Computed values

| Formula | Symmetry | System | experiment | Theory | Remark | Result |
|---|---|---|---|---|---|---|
| Sc4PdNi2Cu | R-3m | +3% shear strain between [0001] and [1-100] | - | PET-OMAD-S (machine-learned potential) | without LO-TO splitting | maximum zone-center phonon frequency (no LO-TO splitting) 266 cm^-1 |
| ScGaAl | P-6m2 | - | - | DFT-PBEsol | - | ⟨ρλ⟩ (orientational average) 15.30 10⁻¹⁶ Ω m²; ρλ figure of merit for basal-plane transport 21.07 10⁻¹⁶ Ω m²; ρ × λ parallel to the c axis 9.884 10⁻¹⁶ Ω m²; VRH Poisson's ratio 0.204; vL (polycrystal) 6.323 km s⁻¹; transverse acoustic velocity vT in polycrystalline form 3.856 km s⁻¹ |
| β-cristobalite SiO2 | I-42d | - | - | DFT-PBEsol | - | ΔE (vs. P3121 phase) -3.95 meV per atom |
| CuAl | Pmma | - | - | PET-OMAD-S (machine-learned potential) | - | bulk modulus K 117 GPa |
| Co2AlSi | Fm-3m | - | - | DFT (LDA) | - | ΘD (elastic) 588.9 K |
| Ca4ZnCd3Si4 | Imm2 | - | - | DFT (r2SCAN) | - | density of states N(E) averaged over approximately EF ± 0.4 eV 0.192 states/eV per atom; Γ-point frequency of the computational cell's topmost phonon branch 328.6 cm^-1 |
| LiSbS | C2/m | at 3 GPa | - | DFT-PBEsol | - | a 6.938 Å; b lattice parameter 4.216 Å; cell parameter along the c axis 8.308 Å; density ρ 4.395 g/cm^3; average nearest-neighbor distance ⟨dNN⟩ 2.425 Å; average distance from the Li site to its 7 nearest neighbors 2.641 Å |
| LaOsH6 | R-3m | - | - | DFT (LDA) | - | density of states N(E) averaged over approximately EF ± 0.2 eV 0.404 states/eV per atom; largest local magnetic moment (spin contribution) 0.000 μB |
| CdTe5 | P2/m | on the lattice of MnTe5 | - | DFT (r2SCAN) | - | computed band gap 0.0 eV |
| CuAsTe | Pmn21 | - | - | DFT-PBEsol | - | vL (polycrystal) 3.925 km s⁻¹; transverse acoustic velocity vT in polycrystalline form 1.795 km s⁻¹; ΘD (elastic) 219.9 K |
| zinc-blende GaN | F-43m | +2.4% biaxial strain in the (110) plane | - | PBEsol+D3(BJ) | - | strain energy 16.29 meV per atom; mean in-plane normal stress in the tension-positive convention 9.466 GPa |
| AgAuSn4 | P4/mmm | - | - | hybrid DFT (HSE06) | - | V/N 25 Å^3/atom |
| Sb2SSe2 | C2/m | - | - | optB88-vdW | - | V/N 27 Å^3/atom |
| cubic BaFeO3 | - | - | - | hybrid DFT (HSE06) | - | computed band gap 0.0 eV |
| K3WO3F3 | R3 | - | - | MGGAC | - | average electron effective mass 3.06 m_0 |
| H2HgF4 | C2/m | at 3 GPa | - | rVV10 | doubtful: two programs disagree under rVV10; without LO-TO splitting | maximum zone-center phonon frequency (no LO-TO splitting) 2357 cm^-1 |
| WFe3Si2 | P4/mmm | - | - | DFT-PBEsol | - | lowest zone-centre optic mode frequency (negative when imaginary) 126.9 cm^-1 |
| Sn2SSe | I41/amd | at 2 GPa | - | DFT (r2SCAN) | - | lowest zone-centre optic mode frequency (negative when imaginary) -73.03 cm^-1 |
| ScZnRhO4 | Imma | - | - | HISS | - | computed band gap 3.7 eV |
| CeScSi | I4/mmm | -1% biaxial strain in the (001) plane | unstrained CeScSi (I4/mmm): a = 4.295, c = 15.78 Å (diffraction) | DFT-PBEsol | - | a 4.133 Å; cell parameter along the c axis 15.67 Å; density ρ 5.290 g/cm^3; average nearest-neighbor distance ⟨dNN⟩ 2.903 Å; shortest Si–X distance (X in the first shell) 2.825 Å; longest Si–neighbour distance in the first coordination sphere 3.080 Å |
| B3PAsSb | P3m1 | - | - | N12 | - | C13 40.34 GPa; C33 335.7 GPa; C44 108.1 GPa; VRH Poisson's ratio 0.155; hardness (Vickers, empirical estimate) 17.99 GPa; vL (polycrystal) 7.555 km s⁻¹ |
| Zn2Sb | P63/mmc | - | - | hybrid DFT (HSE06) | - | computed band gap 0.0 eV |
| Ni2GeO4 | Fd-3m | at 4 GPa | - | DFT (r2SCAN) | - | lowest zone-centre optic mode frequency (negative when imaginary) 170.8 cm^-1 |
| SnGeSi4 | I-4m2 | - | - | DFT (r2SCAN) | - | V/N 23 Å^3/atom |